DFT results

compound  space group  system  theory  remark  result  measured
CdZn2O3  Pm  neutral missing oxygen atom (site 1 of 6), supercell of 24 atoms  DSH  -  calculated largest spacing between adjacent energy levels near the Fermi level 2.359 eV; calculated highest occupied to lowest unoccupied eigenvalue gap 2.359 eV  -
AlB6N7  C2  silicon substituting for boron (site 3 of 3), substitution level 1/24  GFN1-xTB (tight binding)  doubtful: the cell isn't fully relaxed  calculated largest spacing between adjacent energy levels near the Fermi level 2.818 eV; calculated highest occupied to lowest unoccupied eigenvalue gap 0.000 eV  -
Pb7SnS6Se2  P-1  bismuth substituting for lead (next to 5 S and 1 Se), substitution level 1/14  MS2  doubtful: the cells may differ in a second way, such as a distortion that only some of them made, so their differences needn't come from the stated change  calculated largest spacing between adjacent energy levels near the Fermi level 0.339 eV; calculated highest occupied to lowest unoccupied eigenvalue gap 0.000 eV  -
wurtzite-stannite Cu2CdSiS4  -  gallium substituting for silicon, substitution level 1/4  DFT-r2SCAN  -  calculated largest spacing between adjacent energy levels near the Fermi level 1.492 eV; calculated highest occupied to lowest unoccupied eigenvalue gap 0.000 eV  undoped Cu2CdSiS4 (orthorhombic, Pmn21): band gap = 2.45 eV
InGa3P2As2  P-4m2  -  DFT-HSE06  -  calculated largest spacing between adjacent energy levels near the Fermi level 1.483 eV; calculated highest occupied to lowest unoccupied eigenvalue gap 1.483 eV  -
CdS  P63mc  neutral interstitial cadmium, supercell of 32 atoms  DFT-PBEsol  -  calculated largest spacing between adjacent energy levels near the Fermi level 0.421 eV; calculated highest occupied to lowest unoccupied eigenvalue gap 0.000 eV  undoped CdS (sphalerite, F-43m): band gap = 2.42 eV (298 K)
CsBC2F8  P21/m  bromine substituting for fluorine (site 2 of 5), substitution level 1/16  CAM-B3LYP  -  calculated largest spacing between adjacent energy levels near the Fermi level 10.05 eV; calculated highest occupied to lowest unoccupied eigenvalue gap 10.05 eV  -
La2Sn2O7  Fd-3m  strontium substituting for lanthanum, substitution level 1/8  DFT-HSE06  doubtful: the cell isn't fully relaxed  calculated largest spacing between adjacent energy levels near the Fermi level 4.250 eV; calculated highest occupied to lowest unoccupied eigenvalue gap 0.000 eV; total spin magnetic moment of the cell 1 Bohr magnetons; largest on-site spin moment 0.125 Bohr magnetons  undoped La2Sn2O7 (cubic, Fd-3m): optical gap = 3.93 eV (hydrothermal powder, 13 nm crystallites, from absorption edge, UV-vis diffuse reflectance)
MoO3-II  P21/m  Ga substituting for Mo, 1 in 8  r²SCAN+rVV10  -  calculated largest spacing between adjacent energy levels near the Fermi level 1.697 eV; calculated highest occupied to lowest unoccupied eigenvalue gap 1.697 eV  undoped MoO3 (Pnma): band gap = 2.9 eV (direct)
anatase TiO2  I41/amd  Au substituting for Ti, 1 in 10  HSE03  doubtful  calculated largest spacing between adjacent energy levels near the Fermi level 1.463 eV  undoped TiO2 (anatase, I41/amd): band gap = 3.18 eV
Be3ZnO4  I-42m  Hg substituting for Zn, 1 in 4  mBJ  -  calculated largest spacing between adjacent energy levels near the Fermi level 4.237 eV; calculated highest occupied to lowest unoccupied eigenvalue gap 4.237 eV  -
wurtzite-stannite Cu2CdGeSe4  -  -  DFT-HSE06  doubtful  calculated largest spacing between adjacent energy levels near the Fermi level 0.945 eV  band gap = 1.2 eV (wurtz-stannite, 300 K, direct)
Sr2HFCl2  P-4m2  neutral Sr vacancy, 24-atom cell  DFT-HSE06  -  calculated largest spacing between adjacent energy levels near the Fermi level 2.788 eV; calculated highest occupied to lowest unoccupied eigenvalue gap 2.788 eV; total spin magnetic moment of the cell 2 Bohr magnetons  -
Hg2OCl  P-1  fluorine substituting for oxygen, substitution level 1/8  DFT-r2SCAN  -  calculated largest spacing between adjacent energy levels near the Fermi level 1.888 eV; calculated highest occupied to lowest unoccupied eigenvalue gap 0.000 eV  -
Cd2Hg2SSe3  R3m  neutral Se vacancy (next to 1 Cd and 3 Hg), 32-atom cell  DFT-HSE06  -  calculated largest spacing between adjacent energy levels near the Fermi level 0.787 eV; calculated highest occupied to lowest unoccupied eigenvalue gap 0.787 eV  -
Na10SrSn12  I-43m  -  optB88-vdW  -  calculated largest spacing between adjacent energy levels near the Fermi level 0.708 eV; calculated highest occupied to lowest unoccupied eigenvalue gap 0.708 eV  -
GaAl3Sb4  Cc  -  DFT-HSE06  -  calculated largest spacing between adjacent energy levels near the Fermi level 1.607 eV; calculated highest occupied to lowest unoccupied eigenvalue gap 1.607 eV  -
MgCN2  R-3m  calcium substituting for magnesium, substitution level 1/16  DFT-HSE06  -  calculated largest spacing between adjacent energy levels near the Fermi level 5.061 eV; calculated highest occupied to lowest unoccupied eigenvalue gap 5.061 eV  -
ordered GaP0.375As0.625  R3m  neutral interstitial oxygen, supercell of 48 atoms  r²SCAN0  -  calculated largest spacing between adjacent energy levels near the Fermi level 2.512 eV; calculated highest occupied to lowest unoccupied eigenvalue gap 2.512 eV  -
SrHfO3  Cmcm  -  DD-RSH-CAM  -  calculated largest spacing between adjacent energy levels near the Fermi level 7.047 eV; calculated highest occupied to lowest unoccupied eigenvalue gap 7.047 eV  SrHfO3 (cubic perovskite, Pm-3m): band gap = 6.1 eV
Ca2Ga2O5  Ima2  zinc substituting for gallium (6-fold site), substitution level 1/8  DFT-HSE06  -  calculated largest spacing between adjacent energy levels near the Fermi level 3.037 eV; calculated highest occupied to lowest unoccupied eigenvalue gap 0.423 eV; total spin magnetic moment of the cell 1 Bohr magnetons; largest on-site spin moment 0.187 Bohr magnetons  -
CaH4SeO6  C2/c  -  HSE12s  -  calculated largest spacing between adjacent energy levels near the Fermi level 6.863 eV; calculated highest occupied to lowest unoccupied eigenvalue gap 6.863 eV  -
Ca3SiO5  P63mc  -  DFT-r2SCAN  -  calculated largest spacing between adjacent energy levels near the Fermi level 3.373 eV; calculated highest occupied to lowest unoccupied eigenvalue gap 3.373 eV  -
kesterite-type Cu2ZnGeTe4  -  manganese substituting for zinc, substitution level 1/4  DFT-HSE06  -  calculated largest spacing between adjacent energy levels near the Fermi level 0.660 eV; calculated highest occupied to lowest unoccupied eigenvalue gap 0.660 eV; total spin magnetic moment of the cell 5 Bohr magnetons; largest on-site spin moment 4.575 Bohr magnetons  -
La3NbO7  Pnma  Sr substituting for La (6-fold site), 1 in 12  DFT-PBEsol  -  calculated largest spacing between adjacent energy levels near the Fermi level 3.022 eV; calculated highest occupied to lowest unoccupied eigenvalue gap 0.000 eV  undoped La3NbO7 (phase not stated): band gap = 3.9 eV (powder)
Ga4AlAs2Sb3  Cm  Sn substituting for Sb (site 3 of 3), 1 in 9  DFT-r2SCAN  -  calculated largest spacing between adjacent energy levels near the Fermi level 0.547 eV; calculated highest occupied to lowest unoccupied eigenvalue gap 0.000 eV  -
KLi2As  Pmmn  Mn substituting for Li, 1 in 32  N12-SX  -  calculated largest spacing between adjacent energy levels near the Fermi level 0.635 eV; total spin magnetic moment of the cell 4 Bohr magnetons; largest on-site spin moment 4.088 Bohr magnetons  -
vacancy-ordered double perovskite Cs2PtI6  -  -  DFT-HSE06  -  calculated largest spacing between adjacent energy levels near the Fermi level 1.359 eV; calculated highest occupied to lowest unoccupied eigenvalue gap 1.359 eV  optical gap = 1.3 eV (powder, UV-vis-NIR with integrating sphere)
CaPbF6  Fm-3m  vanadium substituting for lead, substitution level 1/4  DFT-HSE06  doubtful  calculated largest spacing between adjacent energy levels near the Fermi level 3.142 eV  -
LiAg2NbSe4  P-42m  -  DFT (LDA)  -  calculated largest spacing between adjacent energy levels near the Fermi level 1.141 eV; calculated highest occupied to lowest unoccupied eigenvalue gap 1.141 eV  -
K2NaBP2  C2/m  neutral K vacancy (8-fold site), 36-atom cell  B3LYP  doubtful: the k-mesh, or the interpolation on it, may be too coarse  calculated largest spacing between adjacent energy levels near the Fermi level 2.125 eV; total spin magnetic moment of the cell 1 Bohr magnetons; largest on-site spin moment 0.086 Bohr magnetons  -
Cd3Zn3Se5Te  Cm  aluminum substituting for cadmium (site 2 of 3), substitution level 1/9  DFT-PBEsol  -  calculated largest spacing between adjacent energy levels near the Fermi level 0.710 eV; calculated highest occupied to lowest unoccupied eigenvalue gap 0.000 eV  -